MnNaCsCl$_4$Br$_2$ [I-4m2, tetragonal] by DFT (PBEsol) => largest on-site spin moment 2.830 μB
S (sulfur) [P3$_2$21, trigonal], +4.5% (11-20) biaxial strain, out-of-plane dimension fixed by DFT (LDA) => orientationally averaged effective hole mass (harmonic average) 1.598 m0
Ca5Au4In [P4/mmm] by SevenNet-0 (machine-learned potential) => Voigt–Reuss–Hill shear modulus 15.60 GPa, Young's modulus (Voigt–Reuss–Hill average) 42.01 GPa, elastic constant C$_{11}$ 65.74 GPa, elastic constant C$_{12}$ 35.57 GPa, elastic constant C$_{13}$ 37.33 GPa, elastic constant C$_{33}$ 59.05 GPa
ordered Hf$_{0.5}$Zr$_{0.5}$Mo$_2$O$_8$ [C2, monoclinic], pressurized to 10 GPa by hybrid DFT (HSE06) => calculated bandgap 4.31 eV
C$_{10}$H$_{10}$F$_2$CdN$_6$O$_2$ [P-1, triclinic] by HSE06+D3(BJ) => calculated bandgap 4.21 eV
Pb$_6$SSe$_4$Te [P3m1, trigonal], (0001) biaxial strain, ε = -1.2% by DFT (r2SCAN) => mean atomic volume 29.5 Å³ per atom
Li8Si [I4/mmm] by OFR2 => heat of formation -0.09 eV/atom
Pt$_3$V [P6$_3$/mmc, hexagonal], FM ordering by DFT (r2SCAN) => mean atomic volume 14.7 Å³ per atom; vs lab value: Pt3V (Pm-3m): volume = 14.59 Å³/atom (diffraction)